DFT results

monoclinic RuFe (Cm)
functional: WC
remark: doubtful
D(E) averaged from about 0.2 eV below to about 0.2 eV above E$_F$: 1.431 states/eV per atom

monoclinic ZrS$_3$ (P2$_1$/m)
functional: rVV10
average volume per atom: 21.4 Å³ per atom

orthorhombic HfTaSi$_2$ (Pmmm)
functional: DFT (PBEsol)
ΔE$_f$: -0.40 eV atom⁻¹

tetragonal Ba$_2$TiMnO$_6$ (P4/mmm)
functional: TPSS
remark: not the ground state; doubtful
D(E) averaged from about 0.2 eV below to about 0.2 eV above E$_F$: 0.100 states/eV per atom
spin polarization ratio near the Fermi energy: 64.04 %

orthorhombic ZrWO$_5$ (Pmn2$_1$), +2.4% biaxial strain parallel to (010)
functional: DFT (PBEsol)
average volume per atom: 14.9 Å³ per atom

β-tridymite SiO2 (P63/mmc), +1.2% biaxial strain in the (0001) plane
functional: AM05
electron effective mass: 1.41 m0
experimental value: SiO2 (amorphous): electron mass 0.5 m_e (film, tunnelling effective mass, thermally grown thin oxide, Fowler-Nordheim tunnelling)

monoclinic Co$_2$Ni$_2$SiGe (Pm)
functional: BLYP
magnetization M: 0.14 Bohr magnetons per atom

WMoO6 (P4mm), -1.6% biaxial strain in the (001) plane
functional: DFT (PBEsol)
average volume per atom: 13.7 Å³ per atom

Pt3PdSi4 (Pm)
functional: DFT (PBE)
D(E) averaged from about 0.2 eV below to about 0.2 eV above E$_F$: 0.232 states/eV per atom

tetragonal Pb$_2$ZrSnO$_6$ (I4mm), +1% biaxial strain parallel to (001)
functional: HSE03
theoretical E$_g$: 3.43 eV

monoclinic AgV$_2$TiF$_{11}$ (C2/m)
functional: PBE+U
ΔE$_f$: -3.05 eV atom⁻¹

diamond-cubic Ge
functional: DFT (PBEsol)
average volume per atom: 22.9 Å³ per atom
experimental value: volume 22.63 Å³/atom (298 K, diffraction)

hexagonal ordered Sn$_{0.5}$Ge$_{0.5}$ (P6$_3$mc), under uniaxial strain of +0.8% in the [11$\bar{2}$0] direction
functional: DFT (PBE)
energy relative to the unstrained structure: 0.443 meV/atom
uniaxial tensile stress (negative in compression): 0.610 GPa

monoclinic YAl$_3$O$_6$ (C2/m)
functional: SevenNet-l3i5 (machine-learned potential)
Voigt–Reuss–Hill shear modulus: 72.42 GPa
VRH Young's modulus: 184.5 GPa
ν$_{VRH}$: 0.274
longitudinal wave speed c$_L$ in a polycrystal: 7.857 km/s
polycrystalline shear wave velocity: 4.386 km/s
Debye temperature (elastic): 639.9 K

orthorhombic MoSb$_2$ (Pnnm), -0.8% biaxial strain parallel to (001)
functional: DFT (PBE)
D(E) averaged from about 0.2 eV below to about 0.2 eV above E$_F$: 0.760 states/eV per atom

orthorhombic Zr$_2$NiZnGe$_2$ (Immm), ε$_{biax}$ = -2.4% in the (010) plane, all other strains zero
functional: PET-MAD-S 1.6 (machine-learned potential)
energy relative to the unstrained structure: 19.21 meV/atom
average in-plane stress (tensile positive): -8.242 GPa

orthorhombic Cu$_{12}$Sn$_2$SiGe (Fmm2), ε$_{biax}$ = -3% in the (010) plane, all other strains zero
functional: DFT (PBE)
remark: doubtful
energy relative to the unstrained structure: 23.48 meV/atom

trigonal In$_3$SbAs$_2$ (P3m1)
functional: mBJ
theoretical E$_g$: 0.00 eV

orthorhombic HfTi$_2$GeO$_8$ (Imm2)
functional: hybrid DFT (HSE06)
theoretical smallest valence-to-conduction band gap at the same k-point: 3.053 eV

cubic perovskite PbZrO$_3$
functional: DFT (r2SCAN)
theoretical E$_g$: 2.89 eV

rhombohedral Li$_4$Fe$_3$NiO$_8$ (R$\bar{3}$m), -1.2% biaxial strain parallel to (0001)
functional: PET-OMat-S (machine-learned potential)
average volume per atom: 9.1 Å³ per atom

rhombohedral Hf$_6$NbC$_4$N$_3$ (R3m)
functional: DFT (PBEsol)
ΔE$_f$: -1.30 eV atom⁻¹

monoclinic Ti$_3$VO$_8$ (C2/m), under uniaxial strain of -1.5% in the [010] direction
functional: DFT (PBEsol)
a-axis length: 9.186 Å
b-axis length: 5.735 Å
c: 4.591 Å
crystallographic density D$_x$: 4.429 g/cm3
average nearest-neighbor distance: 1.911 Å
shortest Ti–X distance (X in the first shell): 1.917 Å

orthorhombic LiLaPbP$_2$ (Pmmm), -2.25% biaxial strain parallel to (001)
functional: DFT (PBE)
maximum first-shell bond length around lead: 2.958 Å
out-of-plane strain ε$_⊥$ for the (001) orientation: 1.224 %

monoclinic YAlO$_3$ (C2/m)
functional: DFT (PBEsol)
remark: doubtful: it includes the strain energy of another functional's geometry
ΔE$_f$: -3.19 eV atom⁻¹
experimental value: YAlO3 (perovskite, Pnma): formation enthalpy -1813.4 kJ/mol (298 K)

cubic LaSnScTiO$_6$ (F$\bar{4}$3m)
functional: SevenNet-0 (machine-learned potential)
softest optical mode frequency at q = 0 (negative if unstable): -222.7 cm⁻¹

SnGe2O6 (C2), +1.2% biaxial strain in the (001) plane
functional: TPSS
average volume per atom: 16.1 Å³ per atom

hexagonal ZrNbN$_2$ (P$\bar{6}$m2), ε$_{biax}$ = +1% in the (0001) plane, all other strains zero
functional: MACE-MPA-0 (machine-learned potential)
remark: without LO-TO splitting
highest phonon wavenumber at q = 0 (without LO–TO splitting): 613 cm⁻¹

NiC3P4 (I-42m)
functional: MACE-MPA-0 (machine-learned potential)
elastic stiffness constant C$_{44}$: 23.87 GPa

HfZr2TiO8 (C2/m)
functional: DFT (PBEsol)
ΔE$_f$: -3.40 eV atom⁻¹

NaInSi$_2$O$_6$ pyroxene
functional: DFT (PBEsol)
average In-site bond length (6 nearest neighbors): 2.152 Å

orthorhombic AlGaPAs (Pmm2)
functional: DFT (PBEsol)
softest optical mode frequency at q = 0 (negative if unstable): 93.02 cm⁻¹